Compound & Space group & Functional & Remark & Formation energy from the elements [eV/atom] & expt. \\
\hline
TaNbCo & P4/nbm & DFT (r2SCAN) & - & -0.1 & - \\
SnSi4O9 & C2 & r2SCAN+rVV10 & - & -2.7 & - \\
CsBiS2 & R3m & hybrid DFT (HSE06) & - & -0.8 & - \\
Ti3S3Se2Te & P3m1 & HSE06+D3(BJ) & doubtful: it includes the strain energy of another functional's geometry & -1.2 & - \\
CaTiF5 & C2/c & hybrid DFT (HSE06) & - & -3.9 & - \\
ordered Sn0.25Ge0.75S0.25Se0.75 & Cm & DFT (r2SCAN) & doubtful: it relaxed to a cell whose proportions differ from the given one's by over 8% & -0.2 & - \\
TiNi5 & Cmmm & hybrid DFT (HSE06) & doubtful: it includes the strain energy of another functional's geometry & -0.2 & - \\
dicopper tin trisulfide & Cc & WC & doubtful: it includes the strain energy of another functional's geometry & -0.3 & formation enthalpy -0.4557 eV/atom (powder, measured enthalpy of 2CuS + SnS reaction) \\
YGaAl2N4 & C2/m & SevenNet-0 (machine-learned potential) & - & -1.0 & - \\
Ba2MgCd4Al3 & P-4m2 & hybrid DFT (HSE06) & doubtful: it includes the strain energy of another functional's geometry & -0.2 & - \\
ScIrCoB2 & I-4m2 & DFT-PBEsol & - & -0.7 & - \\
Eu2H3Cl & P-3m1 & hybrid DFT (HSE06) & - & -1.1 & - \\
YPt2Al & P63/mmc & DFT-PBEsol & - & -1.2 & - \\
KLiTlSb & R3m & PET-OMAD-S (machine-learned potential) & - & -0.4 & - \\
Ba3Si2Ge2 & Immm & PET-MAD-S 1.6 (machine-learned potential) & - & -0.6 & - \\
Ag4AuIn3 & P2/m & DFT-PBEsol & - & -0.1 & - \\
Co3CuInBi & P3m1 & AM05 & - & 0.3 & - \\
FeCo4Mn & P6/mmm & PET-OMat-S (machine-learned potential) & - & 0.1 & - \\
WPd4 & I4/m & RPA@r2SCAN & doubtful: it includes the strain energy of another functional's geometry & -0.1 & - \\
Nb10PdPt & C2/m & DFT-PBEsol & - & -0.2 & - \\
Sc4MnRu & Pmmn & PET-OMat-S (machine-learned potential) & - & -0.2 & - \\
Cu2SnSeTe2 & Cmc21 & BEEF-vdW & doubtful: it includes the strain energy of another functional's geometry & -0.1 & - \\
ZnMnPd6 & P4/mmm & MACE-MPA-0 (machine-learned potential) & - & -0.3 & - \\
Fe2PtPd & Pmmm & DFT-PBEsol & - & -0.1 & - \\
LiNbO3-type ZnGeO3 & R3c & r2SCAN+D3(BJ) & doubtful: it includes the strain energy of another functional's geometry & -1.7 & - \\
Cd2Ga2O5 & R3m & DFT (r2SCAN) & - & -1.6 & - \\
NaBiPb2O6 & C2/m & DFT-PBEsol & - & -1.0 & - \\
RhSeSO8 & Cm & HSE06+D3(BJ) & doubtful: it includes the strain energy of another functional's geometry & -0.8 & - \\
Sc4SbS3 & I4/mmm & MACE-MPA-0 (machine-learned potential) & - & -1.5 & - \\
CsKI2O6 & Pm & DFT (LDA) & doubtful: it includes the strain energy of another functional's geometry & -1.3 & - \\
Al3Ga4N4P3 & Imm2 & PET-OMat-S (machine-learned potential) & doubtful: it includes the strain energy of another functional's geometry & -0.5 & - \\
Ti2Cu2WRu3 & P4mm & r2SCAN+SOC & - & -0.1 & - \\